wurtzite silicon carbide(101̄0) surface, 10.7 Å slab, dangling bonds saturated with H by r²SCAN -> electron affinity 2.0 eV
rock-salt BaTe [Fm-3m], (110) surface, 4.9 Å film by GGA-PBE -> surface energy 0.5 J/m2
ZrTiO₄ (zirconium titanate) [I4₁/a], (001) surface, 5.2 Å thick by GGA-PBEsol -> surface energy 1.0 J/m2
ZrRuN₂(112̄0) surface [R3̄m], 6.6 Å thick by rev-vdW-DF2 -> work function 4.3 eV
GeAs (germanium arsenide) [I4mm], neutral point defect Geᵢ, simulation box of 32 atoms by GGA-PBE -> largest shift of a host atom 0.560 Å
FeW [Pm-3m] by GGA-PBE -> density of states within about 0.4 eV of the Fermi level 0.953 states/eV per atom, spin polarisation near the Fermi level 43.19 %, largest spin moment on one atom 1.889 μB, energy of mixing from W and Fe in the Im-3m structure 186.2 meV/atom
Fe₃CoB₄ [Amm2], neutral point defect v_Fe (site 1 of 2), simulation box of 24 atoms by GGA-PBEsol -> density of states within about 0.4 eV of the Fermi level 0.673 states/eV per atom, spin polarisation near the Fermi level -29.34 %, net spin moment of the cell 6.59 μB, largest spin moment on one atom 1.008 μB
In₂Ga₃As₅(112̄0) surface [R3m], 6.2 Å thick by LDA -> electron affinity 4.8 eV
L12 Pt3Zn [Pm-3m], Au substituting for Pt, 1 in 24 by GGA-PBEsol -> lattice constant a 3.881 Å, mean distance from the doped site to its 12 nearest neighbours 2.765 Å, change in volume per atom 0.449 %
Zr3CN [R-3] by GGA-PBEsol -> density of states within about 0.2 eV of the Fermi level 0.726 states/eV per atom, shear modulus (Hill average) 98.25 GPa, Young's modulus (Hill average) 252.8 GPa, elastic constant C11 323.5 GPa, elastic constant C12 150.3 GPa, elastic constant C13 120.6 GPa
rutile hafnia(100) surface [P4₂/mnm], 7.3 Å thick by HSE06@PBE -> ionization potential 8.8 eV
Cu₂As(100) surface [P4/nmm], 9.6 Å thick by revPBE -> work function 4.4 eV
Cd2Sn3O8 [C2/m], neutral Cd-on-Sn antisite (site 2 of 2), 26-atom cell, from the pure elements by MACE-MPA-0 (machine-learned potential) -> formation energy 4.7 eV
Mo₂CoS₄(110) surface [C2/m], 9.2 Å thick by BLYP -> density of states within about 0.2 eV of the Fermi level 0.620 states/eV per atom
Cd₂MgZnTe₄ [I4̄] by GGA-PBEsol -> formation energy -0.5 eV/atom
SiSe₂ (silicon diselenide), sheet by r²SCAN -> formation energy -0.5 eV/atom
PtPdSi [P-62m], (10-10) surface, 16.7 Å film by GGA-PBEsol -> surface energy 1.9 J/m2
CsY, (10-10) film, about 8 Å thick, with Rb for the outermost Cs by GGA-PBEsol -> work function 2.3 eV
ScAuSi [P6̄m2] by r²SCAN -> volume 18 Å³/atom [expt.: volume 17.42 Å³/atom (diffraction)]
Nb₃B₂ [P4/mbm], point defect Hf_Nb (6-fold site), on 1 of 18 sublattice sites by GGA-PBEsol -> density of states within about 0.4 eV of the Fermi level 0.350 states/eV per atom
CoPdNi(112̄0) surface [P3m1], 7.8 Å thick by GGA-PBEsol -> surface energy 2.2 J/m2
SnBi, (001) film, about 10 Å thick by LDA -> work function 4.4 eV
normal spinel zinc orthostannate, neutral point defect v_Sn, 28-atom supercell, referenced to the pure elements by GGA-PBE -> formation energy 8.3 eV
CrGe2S3 [Immm] by LDA -> density of states within about 0.4 eV of the Fermi level 0.270 states/eV per atom, spin polarisation near the Fermi level 90.54 %, largest spin moment on one atom 3.881 μB